Calculated properties

Q: What does PBEsol give for BaFe2O6Sn (P4/mmm)?
A: The theoretical VBM–CBM gap is 0.0 eV.

Task: estimate the LDA result for HfO6SnSr2 (I4/m) (on the lattice of Sr2SnRuO6).
Answer: theoretical VBM–CBM gap 5.0 eV

Q: What does HSE06@PBE give for NbO7Y3 (Cmcm)?
A: The theoretical VBM–CBM gap is 4.8 eV.

Q: What does PBEsol give for wurtzite tin carbide?
A: The theoretical VBM–CBM gap is 1.0 eV.

Q: What does HSE06@PBE give for Li2SeO3 (Cc)?
A: The theoretical VBM–CBM gap is 5.0 eV.

Task: estimate the HSEsol result for cadmium pyrotantalate (Cd2Ta2O7) (Fd-3m).
Answer: theoretical VBM–CBM gap 3.5 eV
In experiments on it, the band gap is 3.35 eV.

Task: estimate the PBE0@PBE result for HInO2 (Pmn21).
Answer: theoretical VBM–CBM gap 3.9 eV
Experiment gives HInO2 (Pmn21) an optical gap of 3.7 eV (at an unstated temperature, by diffuse reflectance, on a powder).

Q: What does PBE0 give for As2GaIn (P-4m2) (on the lattice of GaInP2)?
A: The theoretical VBM–CBM gap is 2.1 eV.
In experiments on Ga0.5In0.5As (alloy, F-43m), the band gap is 0.72 eV (polycrystal, 300 K, direct, n = 5e16 to 2.5e18 cm-3, photoconductivity).

Q: What does HSE06@PBE give for Ga3AlAs3Sb (Cm) (-0.8% uniaxial strain along [001])?
A: The theoretical VBM–CBM gap is 1.1 eV.

Q: What does r2SCAN give for AuCuSn2 (Imm2) (+3% biaxial strain in the (100) plane)?
A: The theoretical VBM–CBM gap is 0.0 eV.

Task: estimate the HSE06@PBE result for Na3F2Cl (Immm) (Imm2 order).
Answer: theoretical VBM–CBM gap 6.2 eV

Task: estimate the HSE06 result for a freestanding sheet of CdSSeSn.
Answer: theoretical VBM–CBM gap 1.0 eV

Q: What does RPBE give for SmLa (R-3m) (+1.5% uniaxial strain along [1-100])?
A: The theoretical VBM–CBM gap is 0.0 eV.

Q: What does WC give for a freestanding sheet of Cr2PTe2 (remark: not the ground state)?
A: The theoretical VBM–CBM gap is 0.0 eV.

Task: estimate the LDA result for Ag5F3I2 (Immm) (at 4.5 GPa).
Answer: theoretical VBM–CBM gap 0.0 eV

Q: What does HSE06@PBE give for Al2GaN3 (P3m1) (P3m1 order with 17% unlike pairs)?
A: The theoretical VBM–CBM gap is 4.5 eV.
In the lab, Al2GaN3 (alloy, P63mc) shows a band gap of 4.87 eV (film, optical transmittance and reflectance).